Simulation summary

1. CsCl-type TiRu: DFT (r2SCAN) volume 14.4 Å³ per atom [lab value: volume = 14.42 Å³/atom (diffraction)]